Cs2F6KMn in Fm-3m
functional: PBE0
isotropic shear modulus: 16.9 GPa
isotropic Young's modulus: 43.4 GPa
isotropic Poisson's ratio: 0.286

beta′-AgMg
functional: rev-vdW-DF2
isotropic shear modulus: 29.1 GPa
isotropic Young's modulus: 76.4 GPa
isotropic Poisson's ratio: 0.313
elastic constant C11: 85.5 GPa
elastic constant C12: 59.6 GPa
elastic constant C13: 59.6 GPa
lab value: C11 = 85.35 GPa (beta', single crystal, 200 K), C12 = 56.4 GPa (at 300 K, by ultrasonic pulse-echo, on a single crystal)

beryllium orthosilicate (Be2SiO4) in R-3
functional: revPBE+D3
isotropic shear modulus: 96.4 GPa
isotropic Young's modulus: 246 GPa
isotropic Poisson's ratio: 0.274
elastic constant C11: 314 GPa
elastic constant C12: 136 GPa
elastic constant C13: 87.3 GPa
lab value: shear modulus = 98.9 GPa (phenacite, single crystal, 298 K, isotropic average), C11 = 341.9 GPa, C12 = 148 GPa, C13 = 136 GPa (phenacite, single crystal, 298 K)

hexagonal lanthanum sesquioxide in P-3m1
functional: vdW-DF2
isotropic shear modulus: 35.3 GPa
isotropic Young's modulus: 95.5 GPa
isotropic Poisson's ratio: 0.351
elastic constant C11: 183 GPa
elastic constant C12: 107 GPa
elastic constant C13: 71.6 GPa

chalcopyrite cadmium germanium diarsenide in I-42d
functional: rev-vdW-DF2
isotropic shear modulus: 27.0 GPa
isotropic Young's modulus: 69.6 GPa
isotropic Poisson's ratio: 0.289
elastic constant C11: 81.6 GPa
elastic constant C12: 42.4 GPa
elastic constant C13: 44.0 GPa
lab value: shear modulus = 28 GPa, Young's modulus = 74 GPa, Poisson's ratio = 0.32, C11 = 98 GPa (single crystal), C12 = 59.6 GPa (tetragonal, single crystal, 298 K), C13 = 59.7 GPa (chalcopyrite, single crystal, 290 K, ultrasonic wave velocity)

PGO (Pb5Ge3O11) in P3
functional: DFT-LDA
isotropic shear modulus: 23.5 GPa
isotropic Young's modulus: 59.5 GPa
isotropic Poisson's ratio: 0.265
elastic constant C11: 70.2 GPa
elastic constant C12: 27.0 GPa
elastic constant C13: 22.2 GPa
lab value: shear modulus = 23.82 GPa (trigonal, single crystal, 298 K, Hill average of single-crystal constants, adiabatic, ultrasonic pulse), Poisson's ratio = 0.248 (trigonal, single crystal, 298 K, Hill average of single-crystal constants, adiabatic, resonance), C11 = 67.8 GPa (298 K, ultrasonic pulse superposition), C12 = 25.2 GPa (298 K, ultrasonic pulse superposition), C13 = 18.9 GPa (298 K, ultrasonic)

caesium silver bismuth chloride double perovskite
functional: vdW-DF2
isotropic shear modulus: 8.73 GPa
isotropic Young's modulus: 23.4 GPa
isotropic Poisson's ratio: 0.339
elastic constant C11: 39.8 GPa
elastic constant C12: 16.5 GPa
elastic constant C13: 16.5 GPa
lab value: C11 = 42.8 GPa (single crystal, 293 K, Brillouin light scattering), C12 = 21.2 GPa (single crystal, 293 K, Brillouin light scattering)

gadolinium orthovanadate (GdVO4) in I41/amd
functional: AM05
isotropic shear modulus: 46.4 GPa
isotropic Young's modulus: 124 GPa
isotropic Poisson's ratio: 0.337
elastic constant C11: 223 GPa
elastic constant C12: 43.8 GPa
elastic constant C13: 82.3 GPa

palladium (Pd) in Fm-3m
functional: rev-vdW-DF2
isotropic shear modulus: 47.4 GPa
isotropic Young's modulus: 131 GPa
isotropic Poisson's ratio: 0.379
elastic constant C11: 215 GPa
elastic constant C12: 163 GPa
elastic constant C13: 163 GPa
lab value: shear modulus = 44 GPa (fcc), Young's modulus = 117 GPa (fcc), Poisson's ratio = 0.39 (fcc, 298 K, annealed), C11 = 227.1 GPa (single crystal, 300 K), C12 = 177.1 GPa (single crystal, 293 K, ultrasonic)

hexagonal close-packed thulium
functional: r2SCAN0
remark: perhaps far from converged in the k-mesh
isotropic shear modulus: 40.7 GPa
isotropic Young's modulus: 95.7 GPa
isotropic Poisson's ratio: 0.176
elastic constant C11: 105 GPa
elastic constant C12: 33.2 GPa
elastic constant C13: 11.8 GPa
lab value: shear modulus = 30.4 GPa, Young's modulus = 73.9 GPa (hcp), Poisson's ratio = 0.213 (298 K), C11 = 92.5 GPa (ultrasonic velocities at room temperature), C12 = 33.5 GPa (ultrasonic velocities at room temperature)

zinc-blende copper monobromide
functional: LAK
isotropic shear modulus: 11.3 GPa
isotropic Young's modulus: 31.2 GPa
isotropic Poisson's ratio: 0.385
elastic constant C11: 54.7 GPa
elastic constant C12: 40.5 GPa
elastic constant C13: 40.5 GPa
lab value: C11 = 43.5 GPa, C12 = 34.9 GPa

rock-salt NaBr in Fm-3m
functional: BLYP
isotropic shear modulus: 10.3 GPa
isotropic Young's modulus: 25.8 GPa
isotropic Poisson's ratio: 0.254
elastic constant C11: 32.1 GPa
elastic constant C12: 10.3 GPa
elastic constant C13: 10.3 GPa
lab value: shear modulus = 11.6 GPa, Young's modulus = 29.26 GPa (NaCl structure, polycrystal, 298 K, Voigt-Reuss-Hill average of single-crystal constants, from single-crystal elastic constants), Poisson's ratio = 0.264 (NaCl structure, polycrystal, 298 K, Voigt-Reuss-Hill average of single-crystal constants, from single-crystal elastic constants), C11 = 38.7 GPa (rock-salt, single crystal, 293 K), C12 = 9.7 GPa (rock-salt, single crystal, 293 K)

α-Sr3(PO4)2 in R-3m
functional: revPBE+D3
isotropic shear modulus: 45.5 GPa
isotropic Young's modulus: 116 GPa
isotropic Poisson's ratio: 0.279
elastic constant C11: 146 GPa
elastic constant C12: 58.8 GPa
elastic constant C13: 48.6 GPa

dinickel orthosilicate (Ni2SiO4) in Fd-3m
functional: r2SCAN+U
isotropic shear modulus: 110 GPa
isotropic Young's modulus: 283 GPa
isotropic Poisson's ratio: 0.289
elastic constant C11: 373 GPa
elastic constant C12: 150 GPa
elastic constant C13: 150 GPa
lab value: shear modulus = 106 GPa (spinel, single crystal, 298 K), C11 = 366 GPa (spinel, single crystal, 298 K), C12 = 155 GPa (single crystal, 293 K, Brillouin spectroscopy); Ni2SiO4 (olivine, Pnma): Poisson's ratio = 0.29 (single crystal, 298 K, Hill average of single-crystal constants, Brillouin scattering)

CeRu2Si2 in I4/mmm
functional: BLYP
isotropic shear modulus: 65.8 GPa
isotropic Young's modulus: 163 GPa
isotropic Poisson's ratio: 0.239
elastic constant C11: 206 GPa
elastic constant C12: 103 GPa
elastic constant C13: 50.8 GPa
lab value: C11 = 214.5 GPa (tetragonal ThCr2Si2-type, 300 K, elastic constants reported in earlier work), C12 = 67 GPa (tetragonal ThCr2Si2-type, 300 K, elastic constants reported in earlier work), C13 = 80.6 GPa (tetragonal ThCr2Si2-type, 300 K, elastic constants reported in earlier work)

AlC3Nb4 in P63/mmc
functional: BEEF-vdW
isotropic shear modulus: 147 GPa
isotropic Young's modulus: 360 GPa
isotropic Poisson's ratio: 0.222
elastic constant C11: 421 GPa
elastic constant C12: 122 GPa
elastic constant C13: 128 GPa
lab value: shear modulus = 127 GPa, Young's modulus = 306 GPa, Poisson's ratio = 0.2 (413 MAX phase)

Co2SiO4 in Pnma
functional: B3LYP
isotropic shear modulus: 54.3 GPa
isotropic Young's modulus: 144 GPa
isotropic Poisson's ratio: 0.326
elastic constant C11: 189 GPa
elastic constant C12: 94.1 GPa
elastic constant C13: 89.3 GPa
lab value: shear modulus = 62 GPa (olivine, single crystal, 298 K, isotropic average), Poisson's ratio = 0.316 (olivine, single crystal, 298 K, Hill average of single-crystal constants, resonance)

rhodochrosite (manganous carbonate) in R-3c
functional: HSEsol
isotropic shear modulus: 49.1 GPa
isotropic Young's modulus: 129 GPa
isotropic Poisson's ratio: 0.315
elastic constant C11: 228 GPa
elastic constant C12: 98.7 GPa
elastic constant C13: 78.6 GPa
lab value: C11 = 224 GPa (Brillouin scattering), C12 = 93 GPa (Brillouin scattering), C13 = 76 GPa (Brillouin scattering)

L12 AlZr3
functional: r2SCAN0
isotropic shear modulus: 62.9 GPa
isotropic Young's modulus: 157 GPa
isotropic Poisson's ratio: 0.252
elastic constant C11: 170 GPa
elastic constant C12: 73.2 GPa
elastic constant C13: 73.2 GPa
lab value: Young's modulus = 135 GPa (L1_2)

EuB6 in Pm-3m
functional: revPBE
isotropic shear modulus: 103 GPa
isotropic Young's modulus: 250 GPa
isotropic Poisson's ratio: 0.216
elastic constant C11: 421 GPa
elastic constant C12: 9.3 GPa
elastic constant C13: 9.3 GPa
lab value: C11 = 415 GPa (single crystal, 200 K, ultrasonic), C12 = 42 GPa (single crystal, 200 K, ultrasonic)

sellaite (magnesium difluoride)
functional: RPBE
isotropic shear modulus: 46.4 GPa
isotropic Young's modulus: 117 GPa
isotropic Poisson's ratio: 0.259
elastic constant C11: 113 GPa
elastic constant C12: 64.9 GPa
elastic constant C13: 50.5 GPa
lab value: shear modulus = 54.31 GPa (rutile, single crystal, 298 K, Hill average from single-crystal constants, ultrasonic pulse), Young's modulus = 114.37 GPa (ceramic, Irtran 1, hot-pressed), Poisson's ratio = 0.269, C11 = 140.8 GPa (single crystal, 300 K), C12 = 89.5 GPa (sellaite, single crystal), C13 = 61.5 GPa (tetragonal, single crystal, 298 K)

α-moly disilicide in I4/mmm
functional: vdW-DF-cx
isotropic shear modulus: 186 GPa
isotropic Young's modulus: 433 GPa
isotropic Poisson's ratio: 0.163
elastic constant C11: 406 GPa
elastic constant C12: 119 GPa
elastic constant C13: 92.3 GPa
lab value: shear modulus = 162.9 GPa (tetragonal, 298 K, sample density 5.966 g/cm3, about 95% dense), Young's modulus = 407 GPa (ceramic, sintered), Poisson's ratio = 0.167 (tetragonal, sample density 6.041 g/cm3, about 97% dense), C11 = 417 GPa, C12 = 104.2 GPa, C13 = 87.5 GPa (C11b, single crystal, 0 K values)

rock-salt europium monotelluride
functional: BLYP
isotropic shear modulus: 21.2 GPa
isotropic Young's modulus: 51.1 GPa
isotropic Poisson's ratio: 0.205
elastic constant C11: 71.1 GPa
elastic constant C12: 7.8 GPa
elastic constant C13: 7.8 GPa
lab value: C11 = 93.6 GPa (single crystal, 77.6 K, ultrasonic velocities), C12 = 6.7 GPa (77.6 K)

zircon-type thulium(III) phosphate
functional: r2SCAN meta-GGA
isotropic shear modulus: 76.1 GPa
isotropic Young's modulus: 198 GPa
isotropic Poisson's ratio: 0.299
elastic constant C11: 309 GPa
elastic constant C12: 34.2 GPa
elastic constant C13: 107 GPa
lab value: Young's modulus = 162 GPa (polycrystal, 98% dense), Poisson's ratio = 0.303 (polycrystal, 98% dense)